Simulation summary

- alpha-W2C (space group P-3m1), +1.6% biaxial strain in the (0001) plane: r²SCAN volume 12.7 Å³ per atom
- tetragonal K3SbNb2O9 (space group P4/mmm): GGA-PBE volume 13.0 Å³ per atom
- rock-salt SrTe (space group Fm-3m), -2.4% biaxial strain in the (111) plane: CHGNet 0.3.0 (machine-learned potential) volume 37.1 Å³ per atom
- CdSSe4 (space group Pmn21): MACE-MPA-0+D3(BJ) (machine-learned potential) volume 31.3 Å³ per atom
- trigonal VSnS3Se (space group P3m1), -2.4% uniaxial deformation along [1-100]: PBE+D3(BJ) volume 20.4 Å³ per atom
- cubic MgCNi3 (space group Pm-3m): GGA-PBE volume 11.1 Å³ per atom
- wurtzite AlSb (space group P63mc): GGA-PBE volume 30.2 Å³ per atom [measured: AlSb (F-43m): volume = 28.86 Å³/atom (diffraction)]
- tetragonal PbTi2GeO6 (space group P4mm): WC volume 12.9 Å³ per atom
- monoclinic Li4CuCoO4 (space group P2/m), biaxial ε∥ = +0.5%, (001) plane: MACE-MPA-0 (machine-learned potential) volume 9.8 Å³ per atom
- WMo6C7 (space group P-6m2): MACE-MPA-0 (machine-learned potential) volume 10.3 Å³ per atom
- monoclinic Co2Pt5IrSi8 (space group Cm): MACE-MPA-0 (machine-learned potential) volume 14.3 Å³ per atom
- tetragonal MgSnO2 (space group P4mm): rVV10 volume 18.1 Å³ per atom
- tetragonal FePt2Ni9 (space group P4/mmm): PET-OMat-S (machine-learned potential) volume 11.7 Å³ per atom
- tetragonal Nb5Si3 (space group I4/mcm): GGA-PBE volume 16.2 Å³ per atom [measured: volume = 15.91 Å³/atom (diffraction)]
- wurtzite MgTe (space group P63mc), -1.5% biaxial strain in the (0001) plane: LDA volume 32.4 Å³ per atom [measured: unstrained MgTe (P63mc): volume = 32.42 Å³/atom (diffraction)]
- Pb4S3Te (space group P1): PET-OMAD-S (machine-learned potential) volume 27.5 Å³ per atom
- orthorhombic Sr3Fe2O5 (space group Immm), biaxial ε∥ = +0.5%, (001) plane: GGA-PBEsol volume 13.5 Å³ per atom
- Sn3S2Se (space group P-3m1), +0.5% uniaxial strain along [11-20]: GGA-PBEsol volume 24.6 Å³ per atom
- Fe7Mo (space group P-6m2), at 4 GPa: PET-OMAD-S (machine-learned potential) volume 10.4 Å³ per atom
- wurtzite SiGe (space group P63mc): GGA-PBEsol volume 21.7 Å³ per atom
- tetragonal ZrV3O8 (space group P-4m2): GGA-PBE volume 11.9 Å³ per atom
- Al4PAs2Sb (space group Cm): GGA-PBE volume 24.3 Å³ per atom
- ScTaO4 (space group C2/c): r²SCAN volume 11.0 Å³ per atom
- PbVCSn (space group Pmm2): PBE+D3(BJ) volume 21.3 Å³ per atom
- BaSrZr2O6 (space group Pmm2): MACE-MPA-0 (machine-learned potential) volume 15.1 Å³ per atom
- tetragonal Ba3Sn2O7 (space group I4/mmm): rigid-ion Morse (force field) volume 15.4 Å³ per atom
- monoclinic RhCo3 (space group P21/m), biaxial ε∥ = -4.5%, (100) plane: LDA volume 10.5 Å³ per atom
- AlN, at 10 gigapascals: GGA-PBEsol volume 10.0 Å³ per atom [measured: AlN (P63mc) at ambient pressure: volume = 10.43 Å³/atom (diffraction)]
- monoclinic CoAu2Cu (space group C2/m), at 3 gigapascals: GGA-PBEsol volume 14.1 Å³ per atom
- orthorhombic ordered Sn0.25Ge0.5Si0.25O2 (space group Imm2), at 12 gigapascals: rigid-ion Morse (force field) volume 9.4 Å³ per atom
- tetragonal GeZrSi2O8 (space group I-4m2): MACE-MPA-0 (machine-learned potential) volume 10.5 Å³ per atom
- rhombohedral NaAuC2N2 (space group R-3), biaxial ε∥ = -0.5%, (0001) plane: GGA-PBEsol volume 16.8 Å³ per atom